Calculated properties

HISS gives manganese replacing hafnium (MnHf) in cotunnite HfO₂ (space group Pnma) (substitution level 1/8) (remark: doubtful: differences from other cells or methods may come from unequal k-meshes, smearings or other settings) a largest local magnetic moment (spin contribution) of 2.851 μB.

OFR2 predicts that sulfur replacing fluorine (SF) (6-fold site) in Cs₂NaAuF₆ (space group I4/mmm) (substitution level 1/18) has a total magnetic moment per cell of 1 μB and a largest local magnetic moment (spin contribution) of 0.490 μB.

r2SCAN+SOC gives neutral gold on the copper site (AuCu) (site 2 of 7) in AuCu₁₄Al (space group Amm2) (48-atom supercell, referenced to the pure elements) (remark: doubtful: it includes the strain energy of another functional's geometry) a ΔE_f of -0.1 eV.

HSE12 gives platinum replacing gold (PtAu) in Ca₄AuAg₂In (space group R3̄m) (substitution level 1/4) a density of states within about 0.4 eV of the Fermi energy of 0.407 states/eV per atom.

DFT-HSE06 predicts that a neutral N vacancy (next to 1 B) in Al3BN2P2 (space group P3m1) (32-atom cell, from the pure elements) (remark: doubtful: it includes the strain energy of another functional's geometry) has a ΔE_f of 4.9 eV.

DFT-PBEsol gives In substituting for Ga in Rh7Ga (space group Fm-3m) (1 in 4) a density of states within about 0.4 eV of the Fermi energy of 1.044 states/eV per atom.

DFT-PBEsol gives the ordered Cd₀.₂Zn₀.₈S₀.₈Se₀.₂ (100) surface (space group I4̄m2) (thickness t = 5.8 Å) a conduction band minimum below the vacuum level of 3.8 eV.

vdW-DF2 gives the Sr₂PtZn (010) surface (space group P2₁/m) (thickness t = 8.8 Å) (remark: doubtful: it includes the strain energy of another functional's geometry) a surface energy γ of 0.5 J/m^2.

SevenNet-0 (machine-learned potential) gives Pb₂Cd₂SnSe₅ (space group R3̄m) a volume of 27 Å³ per atom.

r2SCAN+rVV10 gives the LaFeSi₂ (100) surface (space group Cmcm) (thickness t = 10.3 Å) a magnetic moment per atom of 0.6 μB/atom.

DFT-HSE06 predicts that a neutral oxygen interstitial (Oᵢ) in Ba₃Ca₃As₂P₄ (space group P6̄2m) (36-atom simulation cell) has a calculated largest energy gap near the Fermi level of 0.710 eV and a calculated ε(lowest unoccupied) − ε(highest occupied) of 0.710 eV.

BEEF-vdW gives Nb₃S₄ (space group P3̄m1) a density of states within about 0.4 eV of the Fermi energy of 0.323 states/eV per atom.

HSE12+SOC predicts that the HfTa₂MoC₄ (010) surface (space group C2/m) (thickness t = 6.3 Å) has a density of states within about 0.2 eV of the Fermi energy of 0.245 states/eV per atom.

WC predicts that the NaAuI₃ (010) surface (space group C2/m) (thickness t = 8.1 Å) has a conduction band minimum below the vacuum level of 5.4 eV.

DFT-r2SCAN predicts that the Ba₂Mg₆Sn₃ (101̄0) surface (space group P6̄2m) (thickness t = 15.1 Å) has a surface energy γ of 0.6 J/m^2.

PET-MAD-S 1.6 (machine-learned potential) predicts that the ordered In₀.₅Al₀.₅Se (010) surface (space group P1̄) (thickness t = 5.0 Å) has a surface energy γ of 0.2 J/m^2.

WC gives a neutral selenium interstitial (Seᵢ) in YTlSeTe (space group P6̄m2) (32-atom supercell, referenced to the pure elements) (remark: doubtful: it includes the strain energy of another functional's geometry) a ΔE_f of 0.2 eV.

DFT-PBEsol gives a (001)-oriented film of MgZrSn (around 8 Å in thickness, indices relative to the ordered structure's axes, outermost Sn exchanged for Pb) a mean nearest-neighbour distance of 2.901 Å, a height difference Δz between the highest and lowest atoms of 5.577 Å and a nearest-neighbour distance from a substitution site to the rest of the slab of 2.904 Å.

SOGGA11 gives BaAl₂Ge₂ (space group Fmmm) (remark: doubtful: it relaxed to a cell whose proportions differ from the given one's by over 8%) a volume of 25 Å³ per atom. When BaAl2Ge2 (I4/mmm) is measured, the volume is 23.56 Å³/atom (diffraction).

HSE12 gives a neutral tin monovacancy (VSn) (next to 6 As) in Sn₂AsTe (space group P3̄m1) (36-atom simulation cell) a density of states within about 0.4 eV of the Fermi energy of 0.366 states/eV per atom.

DFT-PBEsol predicts that vanadium replacing zirconium in ZrMo₂ Laves phase (substitution level 1/8) has a density of states within about 0.4 eV of the Fermi energy of 0.684 states/eV per atom.

DFT-PBEsol predicts that SnO₂ (space group Fd3̄m) has a ΔE_f of -1.6 eV per atom. Measurements on SnO2 (P42/mnm) find a formation enthalpy of -579 kJ/mol (298 K).

PET-OMat-S (machine-learned potential) predicts that ReTe₂ (space group Pa3̄) has a ΔE_f of 0.2 eV per atom.

DFT-HSE06 gives Sc₂ZnGa (space group P4/mmm) a density of states within about 0.4 eV of the Fermi energy of 0.464 states/eV per atom.